Computed values

| crystal | space group | case | functional | calculated band gap [eV] | experimental value |
|---|---|---|---|---|---|
| ordered Cd0.25Hg0.75S | P-43m | in the unit cell of MgHg3S4 | HSE | 0.8 | - |
| yttrium scandium indium nitride (YSc2InN4) | Cmmm | (001)-plane biaxial strain: +1% | sX-LDA | 1.5 | - |
| lithium gold chloride (LiAuCl2) | I-42d | - | PBEsol+D3(BJ) | 1.0 | - |
| CsSbO2 | C2/c | - | B3PW91 | 3.7 | - |
| FrRbK2OI2 | I4mm | - | HSE | 2.4 | - |
| potassium rhodium telluride (KRhTe2) | R-3m | - | GGA-PBEsol | 0.5 | - |
| manganese gallium selenide (MnGa2Se4) | I-4 | - | mBJ | 2.0 | band gap 2.67 eV (defective chalcopyrite, single crystal, 0 K, temperature-dependent optical absorption) |
| Cd2SeTe | P3m1 | - | r2SCAN+D3(BJ) | 0.7 | - |
| silver indium gallium oxide (Ag2InGaO4) | P-6m2 | - | HSE | 1.7 | - |
| ScInN2 | R3m | -0.5% biaxial strain in the (0001) plane | rSCAN | 1.6 | - |
| Si3C | P3m1 | at 12 GPa | SOGGA | 0.0 | - |
| Ir4SbAs3Se4 | R3 | - | r²SCAN | 1.5 | - |
| Cu2Al2S3Te | C2 | - | HSE | 2.4 | - |
| Y-Ru-Cu compound YRuCu | Imma | (001)-plane biaxial strain: -1% | HSE | 0.0 | - |
| CdBeSeTe | Pmm2 | - | HSE | 1.8 | - |
| ordered Ba0.2Ca0.8O | C2/m | in the unit cell of BaSr4O5 | HSE | 4.6 | - |
| cobalt germanide (CoGe2) | Cmce | ε_biax = +1.5% in the (001) plane, all other strains zero | WC | 0.0 | unstrained CoGe2 (phase not stated): band gap 0 eV (metallic, no gap) |
| ZnAl2O4 spinel | - | - | HSE | 6.0 | - |
| SrZrP2O8 | C2/m | on the lattice of BaZrP2O8 | r2SCAN0 | 7.0 | - |
| Ir10NiAg | I4/mmm | - | GGA-PBEsol | 0.0 | - |
| 3R-WSe2 | R3m | - | RS-DDH | 1.4 | WSe2 (2H): band gap 1.2 eV (bulk) |
| Ba2Sb2Se5 | P21/c | - | HSE | 1.8 | - |
| RbICl2 | P63/mmc | on the lattice of KICl2 | GGA-PBEsol | 2.1 | - |
| cesium lead fluoride (CsPb2F5) | I4/mmm | -1.6% uniaxial strain parallel to [100] | r²SCAN | 4.2 | - |
| K4SiGeAs4 | I222 | - | HSE | 1.6 | - |
| Ti-In compound Ti2In | Cmcm | - | GGA-PBEsol | 0.0 | - |
| Pd-Zn compound PdZn5 | P-62m | - | HSE | 0.0 | - |
| rubidium scandium chloride (RbSc2Cl7) | Cmmm | ε_biax = +3% in the (001) plane, all other strains zero | TASK | 3.4 | - |
| hafnium zirconium titanium nitride (HfZrTi2N4) | Pmmm | - | GGA-PBEsol | 0.0 | - |
| copper scandium oxide (CuSc2O) | R3m | (0001)-plane biaxial strain: -1.5% | r2SCAN+rVV10 | 0.0 | - |
| GeClI | Pnma | - | vdW-DF | 2.5 | - |
| Ti4CN3 | Pmmm | - | HSE | 0.0 | - |